First-principles data

- hcp Co [#194], 6 GPa: LDA mean density of states in a window of roughly ±0.2 eV centred on EF 1.055 states/eV per atom, mean Fermi speed 2.973 10⁵ m/s, spin polarization near the Fermi level -23.16 %, maximum site-projected spin moment 1.469 Bohr magnetons; vs measured: Co (P63/mmc) at ambient pressure: ordered moment 1.71 μB (powder, for Co)
- Ti2Ta3N5 [#166], 20 GPa: GGA-PBEsol mean density of states in a window of roughly ±0.2 eV centred on EF 0.415 states/eV per atom
- AuNiSn2 [#187], -3.6% isotropic strain within the (0001) plane: AM05 mean density of states in a window of roughly ±0.2 eV centred on EF 0.355 states/eV per atom, strain-induced change in total energy 25.27 meV atom⁻¹, average of the two in-plane principal stresses (tension taken as positive) -5.622 GPa
- Ti5CN4 [#12], -2% isotropic strain within the (001) plane: GGA-PBEsol mean density of states in a window of roughly ±0.2 eV centred on EF 0.343 states/eV per atom, strain-induced change in total energy 16.39 meV atom⁻¹, average of the two in-plane principal stresses (tension taken as positive) -14.28 GPa
- In4N3As [#38]: GGA-PBEsol mean density of states in a window of roughly ±0.2 eV centred on EF 0.125 states/eV per atom
- Zr3Nb3SnSb [#146]: r²SCAN mean density of states in a window of roughly ±0.2 eV centred on EF 1.232 states/eV per atom
- Pt3Cd3Sn2 [#25]: GGA-PBEsol mean density of states in a window of roughly ±0.2 eV centred on EF 0.374 states/eV per atom
- Ni4MgGa [#187], 10 GPa: revPBE mean density of states in a window of roughly ±0.2 eV centred on EF 0.760 states/eV per atom